First-principles data

Experimentally, MnGeO3 (R-3) has an ordered moment of 4.6 μB (for Mn, 4.2 K, time-of-flight neutron powder diffraction). ilmenite-type manganese metagermanate was studied in DFT (r2SCAN), where its highest magnetic moment on any atom equals 4.10 μ_B, its magnetic polarization J equals 0.00 T and its lowest energy among non-FM spin configurations, referenced to FM equals -59 meV per magnetic atom.

Within DFT (r2SCAN), the (100) surface of Mg6MnO8 [Fm-3m] is found to have a surface energy of 1.14 J/m².